Calculated properties

1. AuAgRh2Hf8 (I4/mmm): MACE-MPA-0 (machine-learned potential) bulk modulus B_0 151 GPa
2. Ta2PbO6 (P4/mmm): MACE-MPA-0 (machine-learned potential) (remark: without LO-TO splitting) highest phonon wavenumber at q = 0 (without LO–TO splitting) 857 cm-1
3. AuAg2Sn2Sb (R-3m): r²SCAN volume per atom 24 Å^3/atom
4. Ga3RuCaLi (R3m): HSE elastic constant C33 182.4 GPa, elastic constant C44 35.71 GPa, Poisson's ratio (Hill) 0.312, v_L (polycrystal) 4.840 km/s, v_t (polycrystal) 2.528 km/s, Debye temperature from elastic constants 323.6 K
5. YSc3Al2N6 (P2/m): WC (remark: doubtful: the gap is so narrow that the bands may be inverted) effective mass of electrons 0.19 mₑ
6. PtW (Pmma): PET-OMat-S (machine-learned potential) volume per atom 16 Å^3/atom
7. GaPd2La (R-3m): MS2 near-Fermi-level density of states (DOS, window half-width ≈ 0.2 eV) 0.561 states/eV per atom, average v_F 5.380 10⁵ m/s
8. Ba2Ag (I4/mcm): vdW-DF3-opt1 (remark: without LO-TO splitting) highest phonon wavenumber at q = 0 (without LO–TO splitting) 86 cm-1
9. Cd7S3SeTe3 (R3m): r²SCAN+D4 calculated band gap 0.3 eV
10. GaIn4PAs4 (R3m): PET-MAD-S 1.6 (machine-learned potential) formation energy -0.4 eV atom⁻¹
11. Ta2Se (P4/nmm), -1.6% uniaxial strain along [110]: r²SCAN+rVV10 near-Fermi-level density of states (DOS, window half-width ≈ 0.2 eV) 0.615 states/eV per atom
12. RuGe (P6/mmm): r²SCAN-L volume per atom 17 Å^3/atom
13. ZrBaO3 (I4/mcm): r²SCAN+D3(BJ)-ATM total (electronic + ionic) dielectric constant 50; vs measured: ZrBaO3 (Pm-3m): static permittivity 40 (ceramic, at 7 GHz)
14. Rb3ZnF6 (P-1): GGA-PBEsol near-Fermi-level density of states (DOS, window half-width ≈ 0.2 eV) 0.909 states/eV per atom, G_H 5.74 GPa, isotropic Young's modulus in the Voigt–Reuss–Hill (VRH) scheme 16.29 GPa, Poisson's ratio (Hill) 0.419, v_L (polycrystal) 3.205 km/s, v_t (polycrystal) 1.198 km/s
15. SnCdNa2SeS3 (P1): GGA-PBEsol orientationally averaged electronic relative permittivity ε_r,∞ 4.864, orientationally averaged refractive index in the long-wavelength limit 2.205
16. LiHfIrSn (F-43m): GGA-PBEsol elastic constant C44 110.6 GPa, Poisson's ratio (Hill) 0.279, v_L (polycrystal) 4.581 km/s, v_t (polycrystal) 2.537 km/s, Debye temperature from elastic constants 331.7 K
17. Mg3ZnS4 (P4/mmm): SevenNet-l3i5 (machine-learned potential) volume per atom 18 Å^3/atom
18. PtMnF6 (R-3), +2% uniaxial strain along [11-20]: HISS volume per atom 15 Å^3/atom; vs measured: unstrained PtMnF6 (R-3): volume 13.30 Å³/atom (diffraction)
19. WCa2S5 (C2): GGA-PBEsol bulk modulus B_0 30 GPa
20. L10 RhV, on the lattice of VPt: r²SCAN calculated band gap 0.0 eV
21. Ti4AsSbBi2 (P2/m): HSE formation energy -0.4 eV atom⁻¹
22. CdSn3SSe3 (R3m): revPBE0 calculated minimum direct band gap 0.998 eV
23. Ga2CuLiSe4 (I-42m): GGA-PBEsol calculated minimum direct band gap 0.514 eV
24. Li3PTeSe3 (Cm), -0.75% biaxial strain in the (100) plane: r²SCAN length of lattice vector a 8.621 Å, cell length b 8.537 Å, c lattice constant 6.676 Å, density 3.554 g/cm^3, average nearest-neighbor distance 2.367 Å, shortest bond length from Te to its first coordination sphere 2.460 Å